PBE+D3(BJ) predicts that a 2D form of MoWS<sub>4</sub> (space group C2/m, monoclinic) (number of layers: 3) has a calculated E<sub>g</sub> of 1.01 eV. Measurements on MoWS4 (alloy, P63/mmc) find a band gap of 2.2 eV (1 layer, 300 K, scanning tunnelling spectroscopy).

DFT-PBE gives AlBN<sub>2</sub> (space group P-4m2, tetragonal) a calculated E<sub>g</sub> of 3.08 eV.

DFT-PBE predicts that the (100) surface plane of tetragonal ZrO<sub>2</sub> (9.1 Å thick film) has a calculated E<sub>g</sub> of 2.88 eV. Measurements on bulk ZrO2 (tetragonal, P42/nmc) find a band gap of 5.8 eV.

DFT-PBEsol predicts that the (110) surface of GeSiO4 (space group I41md) (4.3 Å film) has a calculated E<sub>g</sub> of 3.12 eV.

GW (G0W0 from PBE) predicts that w-BN (space group P63mc) has a calculated E<sub>g</sub> of 6.73 eV. When BN (phase not stated) is measured, the band gap is 6.4 eV (300 K, indirect).

HSE06@PBE predicts that the (11-20) surface of Ca2NI (space group R-3m) (3.8 Å film) has a calculated E<sub>g</sub> of 2.27 eV.

DFT-PBEsol predicts that the (001) surface plane of cubic Na<sub>3</sub>SbSe<sub>4</sub> (space group I-43m, cubic) (11.1 Å thick film) has a calculated E<sub>g</sub> of 1.22 eV.

HSE06+D3(BJ) gives a 2D form of Sn<sub>2</sub>GeTe<sub>6</sub> a calculated E<sub>g</sub> of 0.00 eV.

HSEsol predicts that the (11-20) surface plane of In<sub>3</sub>PAsSb (space group P3m1, trigonal) (4.4 Å thick film) has a calculated E<sub>g</sub> of 2.03 eV.

DFT-PBE gives a 2D form of HfZrSe<sub>4</sub> (space group P2<sub>1</sub>/m, monoclinic) (1 monolayer) a calculated E<sub>g</sub> of 0.47 eV.

DFT-PBEsol gives a sheet of BiSbSe3 (space group R3m) (1 layer) a calculated E<sub>g</sub> of 0.66 eV.

PBE+D3(BJ) gives AlSb (space group F-43m, cubic) a calculated E<sub>g</sub> of 1.24 eV. When AlSb (F-43m) is measured, the band gap is 1.6 eV (zincblende, 0 K).